Benchmark for BaCdP4O12 (P21/c)

Volume: calculated: r2SCAN 13.97 Å³/atom | measured: 13.77 Å³/atom (diffraction)